Computed values

Calculations on enargite-type copper(I) tetrathiophosphate with MS2 yield a calculated least direct gap of 1.54 eV.
Calculations on CeRu4P12 (Im-3) (on the r2SCAN structure) with r2SCANh yield a calculated band gap of 0.53 eV. In experiments on it, the band gap is 0.09 eV (filled skutterudite, resistivity).
Calculations on B2 LaMg (Pm-3m) with LDA yield a formation energy of -0.08 eV/atom. Measurements on it find a formation enthalpy of -4.3 kcal/mol (298 K).
Calculations on CsTmCdTe3 (Cmcm) (on the r2SCAN+rVV10 structure) with LC-ωPBE (remark: 4f levels left out) yield a calculated band gap of 6.48 eV. In the lab, CsTmCdTe3 (Cmcm) shows a band gap of 2.01 eV (orthorhombic).
Calculations on Na2CdGe2S6 (Cc) (at the r2SCAN geometry) with HSE06 yield a calculated band gap of 3.43 eV.
With DD-RSH-CAM with spin-orbit coupling, we obtain for beta-K2SO4-type dibarium silicate (at the r2SCAN geometry) a calculated band gap of 8.17 eV.
Calculations on CsBiGeS4 (P21/c) (based on the r²SCAN-rVV10 crystal structure) with G0W0 from PBE yield a calculated least direct gap of 2.93 eV.
Calculations on Rb5Li6B11O22 (C2) with HSE06 yield a lattice constant a of 11.718 Å, a lattice constant b of 7.105 Å and a lattice constant c of 13.902 Å.
With r2SCAN+D4, we obtain for ilmenite cobalt titanium trioxide a lattice constant a of 5.043 Å and a lattice constant c of 13.792 Å. Experimentally, it has a = 5.044, c = 13.961 Å (ilmenite).
With LAK, we obtain for NbAu2 (P6/mmm) a volume of 18.1 Å³/atom. Experiment gives it a volume of 16.69 Å³/atom (diffraction).
With BLYP, we obtain for Fe2B2O5 (P-1) a volume of 10.4 Å³/atom.
Calculations on kagome Fe3Sn2 with r2SCAN0 yield a lattice constant a of 5.405 Å and a lattice constant c of 20.660 Å. Experimentally, Fe3Sn2 (R-3m) has a = 5.34, c = 19.8 Å.